First-principles data

Q: What does MACE-MPA-0 (machine-learned potential) give for Ni2AgCuIn2 in Amm2?
A: The cell volume per atom is 18.0 A^3/atom.

Task: estimate the DFT-PBEsol result for TiO2 in P6222 (under biaxial strain of -3% in the (11-20) plane).
Answer: cell volume per atom 19.3 A^3/atom
Measurements on unstrained TiO2 (P42/mnm) find a volume of 10.41 Å³/atom (diffraction).

Task: estimate the DFT-PBE result for InGa in Aem2 (+1.2% strain applied along the [001] axis).
Answer: cell volume per atom 25.5 A^3/atom

Q: What does DFT-PBEsol give for LiNbO3-type LiTaO3?
A: The cell volume per atom is 10.5 A^3/atom.
In the lab, it shows a volume of 10.57 Å³/atom (293 K, diffraction).

Q: What does PET-OMat-S (machine-learned potential) give for Zr3Cu in Pm-3m?
A: The cell volume per atom is 20.1 A^3/atom.

Task: estimate the MACE-MPA-0 (machine-learned potential) result for BaCa3O4 in C2/m.
Answer: cell volume per atom 16.1 A^3/atom

Task: estimate the DFT (LDA) result for BaSrF4 in P4/nmm.
Answer: cell volume per atom 16.6 A^3/atom

Q: What does MACE-MPA-0 (machine-learned potential) give for Ga3AlN3As in R3m?
A: The cell volume per atom is 13.7 A^3/atom.

Q: What does PET-MAD-S 1.6 (machine-learned potential) give for GeSi5C6 in P3m1 (pressure: 6 GPa)?
A: The cell volume per atom is 10.3 A^3/atom.

Q: What does PET-MAD-S 1.6 (machine-learned potential) give for TiSiC2 in P3m1 (+1% strain applied along the [0001] axis)?
A: The cell volume per atom is 11.8 A^3/atom.

Task: estimate the DFT-PBEsol result for LaAg in Pm-3m.
Answer: cell volume per atom 26.4 A^3/atom
When it is measured, the volume is 26.58 Å³/atom (diffraction).

Q: What does CHGNet 0.3.0 (machine-learned potential) give for PbCo2TiO6 in R3?
A: The cell volume per atom is 11.6 A^3/atom.

Task: estimate the DFT-PBE result for MgSiO3 in C2/m (pressure: 6 GPa).
Answer: cell volume per atom 9.9 A^3/atom
In experiments on MgSiO3 (Pbca) at ambient pressure, the volume is 10.39 Å³/atom (diffraction).

Task: estimate the DFT-PBE result for BaMgTi2O6 in R3m.
Answer: cell volume per atom 12.9 A^3/atom

Task: estimate the DFT-PBEsol result for VN in P63/mmc.
Answer: cell volume per atom 8.4 A^3/atom
Measurements on VN (Fm-3m) find a volume of 8.77 Å³/atom (diffraction).

Task: estimate the DFT-PBE result for Al2Cu in P-3m1 (under biaxial strain of -1.2% in the (0001) plane).
Answer: cell volume per atom 14.5 A^3/atom
As measured, unstrained Al2Cu (I4/mcm) has a volume of 14.96 Å³/atom (diffraction).

Task: estimate the MACE-MPA-0 (machine-learned potential) result for SrSbNO2 in I4/mcm.
Answer: cell volume per atom 13.7 A^3/atom

Q: What does DFT-r2SCAN give for B20 CoGe in P213 (at 10 GPa)?
A: The cell volume per atom is 11.5 A^3/atom.

Q: What does DFT-PBE give for P2-type NaCoO2?
A: The cell volume per atom is 9.8 A^3/atom.

Task: estimate the PBE+U result for cubic CaTiO3.
Answer: cell volume per atom 11.7 A^3/atom
Experiment gives CaTiO3 (Pnma) a volume of 11.17 Å³/atom (298 K, diffraction).

Task: estimate the DFT-PBEsol result for BeTe in F-43m.
Answer: cell volume per atom 22.0 A^3/atom

Q: What does Stillinger-Weber (force field) give for cubic CdTe (+0.8% strain applied along the [001] axis)?
A: The cell volume per atom is 34.5 A^3/atom.
Experimentally, unstrained CdTe (F-43m) has a volume of 34.01 Å³/atom (diffraction).

Task: estimate the PET-OMat-S (machine-learned potential) result for MgHg3 in Pm-3m.
Answer: cell volume per atom 23.5 A^3/atom

Q: What does DFT-PBE give for cubic BaZrO3?
A: The cell volume per atom is 15.1 A^3/atom.
Measurements on it find a volume of 14.73 Å³/atom (diffraction).

Task: estimate the PET-MAD-S 1.6 (machine-learned potential) result for YScIn2N4 in R-3m.
Answer: cell volume per atom 12.7 A^3/atom

Task: estimate the optB88-vdW result for RuCo2NiSi8 in Cm.
Answer: cell volume per atom 13.6 A^3/atom

Q: What does DFT-PBE give for GaAl2N3 in P3m1?
A: The cell volume per atom is 11.1 A^3/atom.

Task: estimate the DFT-PBE result for Mn2NiPd in P4/mmm.
Answer: cell volume per atom 13.3 A^3/atom

Task: estimate the DFT-PBE result for Na2SrV4 in Ima2.
Answer: cell volume per atom 26.3 A^3/atom

Q: What does DFT-PBEsol give for NbMoN2 in Cm (under biaxial strain of +2% in the (001) plane)?
A: The cell volume per atom is 10.4 A^3/atom.

Q: What does PET-MAD-S 1.6+D3(BJ) (machine-learned potential) give for HfZr2S3Se3 in P3m1?
A: The cell volume per atom is 23.9 A^3/atom.

Q: What does SevenNet-l3i5 (machine-learned potential) give for pyrochlore iridate Nd2Ir2O7 (under biaxial strain of +4.5% in the (001) plane)?
A: The cell volume per atom is 13.6 A^3/atom.